Measurements on ZnTe (F-43m) find a volume of 28.08 Å³/atom (diffraction). With LDA, we obtain for ZnTe a mean atomic volume of 27.1 Å³/atom.

Measurements on Hf (P63/mmc) find a volume of 22.38 Å³/atom (diffraction). Calculations on hcp Hf (space group P63/mmc) with r2SCAN yield a mean atomic volume of 22.4 Å³/atom.

In the lab, Ba2NH (R-3m) shows a volume of 23.97 Å³/atom (293 K, diffraction). With RPBE, we obtain for Ba2NH (space group R-3m) a mean atomic volume of 25.6 Å³/atom.

Measurements on K (Im-3m) find a volume of 72.23 Å³/atom (78 K, diffraction). Calculations on K (space group Fm-3m) with PET-MAD-S 1.6 (machine-learned potential) yield a mean atomic volume of 76.7 Å³/atom.

In experiments on LiZnN (F-43m), the volume is 9.67 Å³/atom (diffraction). With PBEsol, we obtain for LiZnN (space group F-43m) a mean atomic volume of 9.6 Å³/atom.

Measurements on Al (Fm-3m) find a volume of 16.60 Å³/atom (diffraction). With PBEsol, we obtain for Al a mean atomic volume of 16.2 Å³/atom.

Calculations on NbMo2Al (space group P4/mmm) with PBEsol yield a mean atomic volume of 15.8 Å³/atom.

When WB (I41/amd) is measured, the volume is 10.27 Å³/atom (diffraction). With optB88-vdW, we obtain for WB (space group P-6m2) a mean atomic volume of 11.5 Å³/atom.

Experimentally, LaI (P63/mmc) has a volume of 32.46 Å³/atom (diffraction). Calculations on NiAs-type LaI with LDA yield a mean atomic volume of 30.6 Å³/atom.

With WC, we obtain for Zr4CN3 (space group P4/mmm) a mean atomic volume of 12.1 Å³/atom.

With PET-OMAD-S (machine-learned potential), we obtain for SrCaO2 (space group P4/mmm) a mean atomic volume of 15.3 Å³/atom.

With PET-OMat-S (machine-learned potential), we obtain for Mg2HgSSe2 (space group I-4m2) a mean atomic volume of 26.8 Å³/atom.

Calculations on TaWMo2 (space group Fm-3m) with PET-OMAD-S (machine-learned potential) yield a mean atomic volume of 15.9 Å³/atom.

With RPBE, we obtain for AlBAs2 (space group P3m1) a mean atomic volume of 19.1 Å³/atom.

Calculations on TiAgAl2 (space group P4/mmm) with PET-MAD-S 1.6 (machine-learned potential) yield a mean atomic volume of 16.1 Å³/atom.

Calculations on rock-salt CaSe with PBEsol yield a mean atomic volume of 25.2 Å³/atom.

With WC, we obtain for Ta2WCN2 (space group P-6m2) a mean atomic volume of 10.7 Å³/atom.

With LDA, we obtain for ScInN2 (space group R3m) (biaxial ε_∥ = -0.8%, (0001) plane) a mean atomic volume of 14.4 Å³/atom.

Experiment gives Mn2B (I4/mcm) a volume of 9.29 Å³/atom (diffraction). With PBEsol, we obtain for Mn2B (space group I4/mcm) a mean atomic volume of 8.5 Å³/atom.

With GFN1-xTB (tight binding), we obtain for W7Mo (space group P-4m2) a mean atomic volume of 17.8 Å³/atom.

As measured, unstrained ZnSe (F-43m) has a volume of 22.76 Å³/atom (diffraction). With PBE, we obtain for ZnSe (+1% uniaxial deformation along [001]) a mean atomic volume of 23.9 Å³/atom.

In the lab, NaI (Fm-3m) at ambient pressure shows a volume of 33.90 Å³/atom (diffraction). Calculations on rock-salt NaI (at 2 gigapascals) with PBE yield a mean atomic volume of 31.4 Å³/atom.

Experimentally, LaTe (Fm-3m) has a volume of 33.11 Å³/atom (diffraction). Calculations on LaTe (space group P63/mmc) with LDA yield a mean atomic volume of 32.7 Å³/atom.

Experiment gives Al4C3 (R-3m) at ambient pressure a volume of 11.42 Å³/atom (diffraction). With PBEsol, we obtain for rhombohedral Al4C3 (at 12 gigapascals) a mean atomic volume of 10.8 Å³/atom.